We ran optB86b-vdW on trigonal Mg4SrSb2Te2 in P-3m1, trigonal and found that its magnetization M is 0.00 μB/atom. Experiment gives Au5Sr (P6/mmm) a volume of 21.10 Å³/atom (diffraction). We ran DFT (r2SCAN) on hexagonal Au5Sr in P6/mmm, hexagonal and found that its volume is 21.4 A^3/atom. We ran Boltzmann equation in PBEsol on trigonal RhNaSeS in P3m1, trigonal (temperature: 300) and found that its isotropic average of κph at T = 300 K from the Peierls-Boltzmann equation at the PBEsol level is 8.62 W/m-K. We ran BEEF-vdW on tetragonal magnesium molybdate in P-42_1m, tetragonal and found that its theoretical density is 4.47 g/cm^3. When β-zirconium tetrafluoride is calculated with hybrid DFT (HSE06), the calculated band-gap energy is 7.04 eV. When hexagonal Hg3PtPd2Ra3 in P-62m, hexagonal is calculated with DFT (r2SCAN), the volume is 28.5 A^3/atom. We ran DFT (r2SCAN) on Y2Mg2Ru in I4/mmm and found that its volume is 23.9 A^3/atom. As measured, MgSiN2 (wurtzite-type superstructure, orthorhombic, Pna21) has a band gap of 5.6 eV (powder, X-ray absorption and emission spectroscopy). When chalcopyrite MgSiN2 in I-42d is calculated with hybrid DFT (HSE06), the calculated band-gap energy is 4.75 eV. We ran DFT (r2SCAN) on orthorhombic NbTaSe2Cl2 in Pmn2_1, orthorhombic and found that its volume is 22.0 A^3/atom. We ran r2SCAN+rVV10 on tetragonal PbPt2 in I4/mmm, tetragonal and found that its volume is 20.3 A^3/atom. We ran phonons at Γ and the response to a field (r2SCAN) on cubic Zn3CdS4 in P-43m, cubic and found that its static dielectric constant used in AMSET is 8.8 and its effective polar optical phonon energy ħω_po is 40 meV. We ran DFT (r2SCAN) on rhombohedral CdPbS2 in R-3m, rhombohedral and found that its magnetization M is 0.00 μB/atom. When orthorhombic Ga7Au4Ca3 in Immm, orthorhombic is calculated with DFT (r2SCAN), the ΔHf is -0.56 eV atom⁻¹. When orthorhombic As2P2S in Cmcm, orthorhombic is calculated with DFT (r2SCAN), the ΔHf is 0.00 eV atom⁻¹. When TlAuTe in P213 is calculated with DFT (r2SCAN), the εs is 30.9. When cubic Tc3ScC in Pm-3m, cubic (wavelength: 450, thickness: 10) is calculated with DFT (PBEsol), the chroma C* is 10, the flat-surface absorptance averaged over the solar spectrum is 42 %, the visible light transmittance of a film 10 nm thick is 22 %, the hyperbolic window width ΔE is 0.00 eV and the polarization contrast in reflectance at 450 nm is 0 points.